Simulation summary

Within PET-OMat-S (machine-learned potential), intermetallic La2Cu2AlGa5 (space group Amm2) is found to have a volume of 20 Å³ per atom.
Cu2NiSn (space group P4/mmm) (-1.5% uniaxial strain along [110]) was studied in r2SCAN meta-GGA, where its lowest optical phonon at the zone centre (negative if imaginary) equals 120.8 cm⁻¹.
Within r²SCAN-L, Mn3Co2IrSi6 (space group C2/m) is found to have a volume of 11 Å³ per atom.
Ni5PdIn2 (space group I4/mmm) was studied in r2SCAN meta-GGA, where its elastic constant C13 equals 140.0 GPa, its elastic constant C33 equals 217.5 GPa, its elastic constant C44 equals 103.3 GPa, its largest spin moment on one atom equals 0.408 μB, its Poisson's ratio (Hill average) equals 0.314 and its longitudinal speed of sound in a polycrystal equals 5.191 km/s.
Bi3S2SbTe4 (space group R3m) (-1.2% (0001) biaxial strain) was studied in MACE-MPA-0+D3(BJ) (machine-learned potential), where its energy relative to the unstrained cell equals 1.706 meV/atom and its mean in-plane stress, positive in tension equals -0.757 GPa.
bismuth niobium oxide (BiNbO4) (space group C2/c) was studied in r2SCAN meta-GGA, where its volume equals 13 Å³ per atom. Experiment gives BiNbO4 (P-1) a volume of 13.55 Å³/atom (diffraction).
Within MACE-MPA-0 (machine-learned potential), intermetallic Sc4TiNi5 (space group P4/mmm) is found to have an elastic constant C44 of 40.98 GPa, a Poisson's ratio (Hill average) of 0.331, a longitudinal speed of sound in a polycrystal of 5.499 km/s, a transverse speed of sound in a polycrystal of 2.766 km/s and an elastic Debye temperature of 370.0 K.
Within r²SCAN+rVV10, Tl-2212 (Ba2CaCu2O8Tl2) (at 16 gigapascals) is found to have a density of states within about 0.4 eV of the Fermi level of 0.146 states/eV per atom.